chalcopyrite copper aluminium diselenide / PBEsol+D3 / mean atomic volume 21.1 Å³ per atom [experiment: volume 21.54 Å³/atom (diffraction)]